First-principles data

When BrCl (bromine(I) chloride) in Cmcm, orthorhombic (-1% (100) biaxial strain) is calculated with PBE0, the computed minimum direct band gap is 4.110 eV.

We ran GGA-PBEsol on hafnium tantalum oxide (Hf3TaO) in Pm-3m, cubic and found that its bulk modulus is 172 GPa.

When intermetallic Ti3Au in P4/mmm, tetragonal (+1% (001) biaxial strain) is calculated with BEEF-vdW, the mean atomic volume is 17.3 Å³/atom. As measured, unstrained Ti3Au (Pm-3m) has a volume of 17.83 Å³/atom (diffraction).

We ran optB88-vdW on CN in Pnnm, orthorhombic (remark: without LO-TO splitting) and found that its ω_max(Γ) is 1307 cm⁻¹. In the lab, CN (Pbca) shows a highest zone-centre phonon of 2340 cm⁻¹ (20 K, Raman spectroscopy).